Calculated properties

## SnSi7C8 (Pm)
HSE06@PBE results
computed smallest direct gap: 2.473 eV

## InBN2 (P3m1)
HSE03 results
computed smallest direct gap: 1.675 eV

## In6AlP4As3 (R3m)
PBEsol results
computed smallest direct gap: 0.167 eV

## Sc6InN7 (Immm)
r²SCAN results
computed smallest direct gap: 0.899 eV

## wurtzite magnesium telluride (P6_3mc), +2% (0001) biaxial strain, out-of-plane dimension fixed
PBE0@PBE results
computed smallest direct gap: 3.567 eV
observed: unstrained MgTe (β, wurtzite, P63mc): band gap 3.49 eV (direct)

## WMoO6 (Cmm2), +1.5% uniaxial strain along [010]
HSE06@PBE results
computed smallest direct gap: 2.939 eV

## Cs2HfCl6 (cesium hafnium chloride) (Fm-3m)
PBEsol results
computed smallest direct gap: 4.156 eV
observed: optical gap 5.6 eV (powder, photoluminescence excitation maximum of the intrinsic 375 nm emission)

## HfZrO4 (HZO) (Pc), -2.4% isotropic strain within the (001) plane
HSE06@PBE results
computed smallest direct gap: 6.155 eV